Sr2VTaO6 (I4/m): theory against experiment

Lattice constant a
- calculated, PBE+U: 5.613 Å
- experiment: 5.604 Å (synchrotron X-ray powder diffraction)

Lattice constant c
- calculated, PBE+U: 8.189 Å
- experiment: 7.945 Å (synchrotron X-ray powder diffraction)